crystal; symmetry; system; method; remark; result; measured
RbO3; P21/c; (001) surface, 7.4 Å film; DFT (r2SCAN); doubtful: it includes the strain energy of another functional's geometry; surface energy γ 0.14 J/m²; -
MnFe₂Ge (manganese iron germanide); No. 216; -; DFT (r2SCAN); -; "electronic density of states near the Fermi level (within about 0.2 eV) 0.568 states/eV per atom; mean carrier speed at the Fermi energy 4.101 10⁵ m/s; electron spin polarization in an energy window around EF -32.77 %; largest local spin magnetic moment μ_spin 3.440 μB"; -
intermetallic VW₈Mo₄; No. 166; (0001) facet, t_film = 11.7 Å; DFT (PBEsol); -; electronic density of states near the Fermi level (within about 0.2 eV) 0.707 states/eV per atom; -
Ga₄Al₃N₇ (gallium aluminum nitride); No. 160; -; DFT (PBEsol); -; formation energy from the elements -0.99 eV/atom; -
SnCuSbSe₃; No. 11; (010) facet, t_film = 6.0 Å; DFT (PBEsol); -; "mean NN distance 2.488 Å; slab thickness d between the centres of the outermost atoms 4.412 Å; minimum interatomic distance 2.330 Å"; -
ordered Cd₀.₁₂₅Zn₀.₈₇₅S; No. 6; arsenic atom occupying a sulfur lattice site (site 6 of 8), on 1 of 16 sublattice sites; r²SCAN+rVV10; doubtful; "net spin magnetic moment per cell 0.333 μB; largest local spin magnetic moment μ_spin 0.107 μB"; -
Ga3PAs2; Cc; (010) surface, 5.9 Å film; DFT (PBEsol); -; E_vac − E_VBM 5.07 eV; -
scandium monogermanide; No. 11; -; SCAN; -; electronic density of states near the Fermi level (within about 0.4 eV) 0.478 states/eV per atom; -
YPd₄P₂ (yttrium palladium phosphide); No. 136; neutral palladium vacancy, 28-atom supercell, elemental reference states; DFT (r2SCAN); -; formation enthalpy 1.04 eV; -
iron germanium telluride; No. 194; -; r²SCAN+rVV10; -; total magnetic moment per atom 1.17 μB/atom; saturation moment per atom 0.7391 μB (2 K, vibrating-sample magnetometry)
Cu2NiAsS4; I-42m; -; DFT (r2SCAN); -; electronic density of states near the Fermi level (within about 0.2 eV) 0.546 states/eV per atom; -
LaPtAlSi₂ (lanthanum platinum aluminum silicide); No. 107; (100) facet, t_film = 13.0 Å; DFT (PBEsol); -; surface energy γ 1.16 J/m²; -